As2Se2S in R-3m by r2SCAN+rVV10 => volume 22.1 Å³ per atom
EuZnAsF in P4/nmm by r2SCAN meta-GGA => volume 18.6 Å³ per atom
Na5TlF8 (sodium thallium fluoride) in #82 by r2SCAN meta-GGA => volume 11.8 Å³ per atom
RbGdTe4 (rubidium gadolinium telluride) in #125 by r2SCAN+rVV10 => volume 35.4 Å³ per atom [measured: volume = 35.29 Å³/atom (diffraction)]
Sr3Al2N4 in Pnna by r2SCAN meta-GGA => volume 15.7 Å³ per atom
Ca2P2Se6 in P21/c by r2SCAN meta-GGA => volume 25.3 Å³ per atom [measured: volume = 24.90 Å³/atom (diffraction)]
Ca2GaGeN in P21/m by r2SCAN meta-GGA => volume 20.2 Å³ per atom
La2B8O15 in #13 by r2SCAN meta-GGA => volume 8.7 Å³ per atom